DFT results

According to optB88-vdW, GeO4Ti (I-4m2) (-3.6% biaxial strain in the (110) plane) (remark: doubtful: the cell isn't fully relaxed) has an average volume per atom of 10.9 Å3/atom.
According to r2SCAN, Al2Cu (Cmcm) has an average volume per atom of 14.2 Å3/atom. In the lab, Al2Cu (I4/mcm) shows a volume of 14.96 Å³/atom (diffraction).
At the PET-OMat-S (machine-learned potential) level, C4HfNbTa2 (P2/m) shows an average volume per atom of 11.6 Å3/atom.
At the LDA level, BiCa (P63/mmc) shows an average volume per atom of 32.6 Å3/atom.
At the PET-OMat-S (machine-learned potential) level, Hf2NbRh6Zn3 (Immm) shows an average volume per atom of 15.3 Å3/atom.
According to PBEsol, CsF6HgRb (P3m1) has an average volume per atom of 18.3 Å3/atom.
According to PET-OMAD-S (machine-learned potential), InAu2Bi (P1) has an average volume per atom of 22.1 Å3/atom.
At the SevenNet-l3i5 (machine-learned potential) level, Nb5Ru (P4/mmm) shows an average volume per atom of 17.5 Å3/atom.
According to PET-OMAD-S (machine-learned potential), ScZrW4 (F-43m) has an average volume per atom of 18.1 Å3/atom.
According to HSEsol, Ga4Al3As3Sb4 (R3m) has an average volume per atom of 25.8 Å3/atom.
According to r2SCAN+rVV10, MoP2 (Cmc21) has an average volume per atom of 14.7 Å3/atom.
At the rigid-ion Morse (force field) level, BaCa3O4 (Cmmm) shows an average volume per atom of 15.2 Å3/atom.
At the PET-OMat-S (machine-learned potential) level, Al3P2As (I-4m2) (+0.5% biaxial strain in the (001) plane) shows an average volume per atom of 21.8 Å3/atom.
According to r2SCAN+rVV10, Ba2BiO6Os (R-3) (at 6 GPa) (remark: not the ground state) has an average volume per atom of 14.7 Å3/atom.
According to vdW-DF-cx, BrH phase III has an average volume per atom of 21.6 Å3/atom. In experiments on it, the volume is 23.36 Å³/atom (diffraction).
According to r2SCAN+SOC, CZr6 (P-31m) has an average volume per atom of 21.3 Å3/atom.
According to PBEsol, HfMo (Cmme) has an average volume per atom of 18.0 Å3/atom.
According to MACE-MPA-0 (machine-learned potential), Al2GaIn5O12 (P1) has an average volume per atom of 11.9 Å3/atom.
At the B1WC level, InScSe2 (P63/mmc) (-2% biaxial strain in the (0001) plane) shows an average volume per atom of 23.6 Å3/atom.
At the HSE06 level, Nb3Ag2 (Fmmm) shows an average volume per atom of 17.6 Å3/atom.
According to PBEsol, cubic Ca2Ge (+1.5% biaxial strain in the (001) plane) has an average volume per atom of 30.7 Å3/atom. When unstrained Ca2Ge (P63mc) is measured, the volume is 31.39 Å³/atom (diffraction).
At the rev-vdW-DF2 level, Pb4S2SeTe (P4mm) shows an average volume per atom of 30.5 Å3/atom.
According to MEAM (force field), beta-MnNi (+4.5% uniaxial strain along [111]) has an average volume per atom of 11.9 Å3/atom. In the lab, unstrained MnNi (Pm-3m) shows a volume of 13.23 Å³/atom (diffraction).
At the vdW-DF3-opt2 level, Ru (+3% uniaxial strain along [11-20]) shows an average volume per atom of 13.7 Å3/atom. Measurements on unstrained Ru (P63/mmc) find a volume of 13.55 Å³/atom (diffraction).
At the r2SCAN+rVV10 level, AgCoCuNi (Pmm2) shows an average volume per atom of 12.5 Å3/atom.
According to MACE-MPA-0 (machine-learned potential), CaF2-type NiSi2 (+1.2% biaxial strain in the (111) plane) has an average volume per atom of 13.6 Å3/atom. In the lab, unstrained NiSi2 (Fm-3m) shows a volume of 13.17 Å³/atom (diffraction).
At the r2SCAN level, BiInO4 (Cmmm) shows an average volume per atom of 13.4 Å3/atom.
According to MS-PBEl, As2Mg4O (I4/mmm) has an average volume per atom of 16.8 Å3/atom.
According to SG4, BaCdSe2 (P63/mmc) has an average volume per atom of 27.7 Å3/atom.
According to PBEsol, CdSSeZn (Pmm2) (+2.4% biaxial strain in the (001) plane) has an average volume per atom of 23.8 Å3/atom.
According to HSE06, scheelite CaO4W (+2% uniaxial strain along [001]) has an average volume per atom of 13.3 Å3/atom. When unstrained CaO4W (I41/a) is measured, the volume is 13.03 Å³/atom (diffraction).
At the MACE-MPA-0 (machine-learned potential) level, BaO6OsRu (P312) shows an average volume per atom of 15.7 Å3/atom.